| Compound | Symmetry | Theory | Result | expt. |
|---|---|---|---|---|
| CsGdCl4 | P-1 | HSE06 | calculated least direct gap 5.91 eV | - |
| K2(HCO3)F·H2O | P2_1/m | HSE06 | calculated least direct gap 6.82 eV; calculated band gap with spin-orbit coupling 6.82 eV | - |
| BaAg2ZnF8 | P-1 | HSE06 | calculated least direct gap 2.87 eV | - |
| Sn6TaOF15 | Cc | HSE06 | calculated least direct gap 4.79 eV; calculated band gap with spin-orbit coupling 4.70 eV; calculated least direct gap with spin-orbit coupling 4.71 eV | - |
| C6H6N2S | P2_1/c | HSE06 | calculated least direct gap 3.35 eV; calculated band gap with spin-orbit coupling 3.33 eV | - |
| C15H11IO2S | P-1 | HSE06 | calculated least direct gap 3.49 eV; calculated band gap with spin-orbit coupling 3.44 eV; calculated least direct gap with spin-orbit coupling 3.47 eV | - |
| RbPbIF2 | Cmcm | HSE06 | calculated least direct gap 4.33 eV; calculated band gap with spin-orbit coupling 3.66 eV; calculated least direct gap with spin-orbit coupling 3.66 eV | - |
| K3TlCl6 | P2_1/c | HSE06 | calculated least direct gap 4.00 eV; calculated band gap with spin-orbit coupling 3.95 eV; calculated least direct gap with spin-orbit coupling 4.00 eV | - |
| K3NpPu2O9 | P-3m1 | r2SCAN | calculated least direct gap 0.77 eV; calculated band gap with spin-orbit coupling 0.68 eV | - |
| TlSrFe2Br8 | P1 | r²SCAN+U+rVV10 | calculated least direct gap 1.54 eV; calculated band gap with spin-orbit coupling 0.91 eV | - |
| C5H13Cl3N2Zn | P2_1 | r²SCAN+rVV10 | calculated least direct gap 5.73 eV | - |
| InGaSeS | P3m1 | HSE06 | calculated least direct gap 1.40 eV; calculated band gap with spin-orbit coupling 1.37 eV | - |
| C28H22Br4O4 | P-1 | HSE06 | calculated least direct gap 1.36 eV; calculated band gap with spin-orbit coupling 1.32 eV | - |
| Eu2BiNbO6 | C2/m | HSE06 | calculated least direct gap 1.32 eV | - |
| EuSc2O4 | Fd-3m | HSE06 | calculated least direct gap 1.82 eV | - |
| EuTiSbO6 | P312 | HSE06 | calculated least direct gap 3.20 eV | - |
| wurtzite GaAs | P6_3mc | GW (G0W0@r²SCAN) | calculated least direct gap 1.45 eV; quasiparticle weight at valence top 0.78; quasiparticle weight at conduction bottom 0.79; calculated band gap with spin-orbit coupling 1.35 eV; calculated least direct gap with spin-orbit coupling 1.35 eV | GaAs (F-43m): band gap = 1.42 eV (300 K, bulk); GaAs (cubic, F-43m): band gap = 1.35 eV |
| MnOCl3 | P4_2/mnm | HSE06 | calculated least direct gap 0.64 eV | - |
| FrP2IO8 | C2/m | HSE06 | calculated least direct gap 3.90 eV; calculated band gap with spin-orbit coupling 3.35 eV; calculated least direct gap with spin-orbit coupling 3.54 eV | - |
| Fr2GeS3 | C2/m | HSE06 | calculated least direct gap 3.60 eV; calculated band gap with spin-orbit coupling 3.48 eV; calculated least direct gap with spin-orbit coupling 3.56 eV | - |
| GaPO4 | P2_1 | HSE06 | calculated least direct gap 6.68 eV; calculated band gap with spin-orbit coupling 6.66 eV | GaPO4 (P3121): band gap = 7.1 eV |
| CsBF4 | Pnma | HSE06 | calculated least direct gap 10.08 eV; calculated band gap with spin-orbit coupling 10.04 eV | - |
| C2H9GeNO | Pnma | HSE06 | calculated least direct gap 4.97 eV; calculated band gap with spin-orbit coupling 4.94 eV | - |
| FrYS2 | R-3m | HSE06 | calculated least direct gap 3.51 eV; calculated band gap with spin-orbit coupling 2.93 eV; calculated least direct gap with spin-orbit coupling 3.42 eV | - |